Calculated properties

ordered SnS1.75Se0.25 in R3m
functional: PW91
remark: doubtful
directionally averaged hole effective mass (harmonic mean): 0.822 m₀

Ge1 O8 Si1 Sn2 in C2/m
functional: vdW-DF-C09
directionally averaged hole effective mass (harmonic mean): 2.335 m₀

sodium sulfate-V
functional: DFT (PBE)
remark: doubtful
directionally averaged hole effective mass (harmonic mean): 4.211 m₀

Mg1 S3 Sn1 in P1
functional: r2SCAN meta-GGA
remark: doubtful
directionally averaged hole effective mass (harmonic mean): 1.118 m₀

SiGe in P21/m, +2% biaxial strain in the (001) plane
functional: r2SCAN meta-GGA
directionally averaged hole effective mass (harmonic mean): 0.149 m₀
ΔE vs. the undeformed cell: 10.26 meV per atom
mean biaxial stress (tension positive): 3.738 GPa

tungsten disulfide (WS2) in P6_3/mmc, [1-100] axis strained by +1.5%, remaining dimensions unchanged
functional: GLLB-SC
directionally averaged hole effective mass (harmonic mean): 0.632 m₀
experiment: WS2 (single layer, P63/mmc): hole mass = 0.39 m_e (monolayer, film, 300 K, parabolic fit of ARPES bands)

O8 Si1 Sn2 Ti1 in Cmm2
functional: r2SCAN meta-GGA
directionally averaged hole effective mass (harmonic mean): 1.624 m₀

Cd1 Hg2 Te3 in C2, [100] axis strained uniaxially by +1.5%
functional: DFT (PBEsol)
directionally averaged hole effective mass (harmonic mean): 0.553 m₀
ΔE vs. the undeformed cell: 0.750 meV per atom
stress along the uniaxial loading direction (positive for tension): 0.514 GPa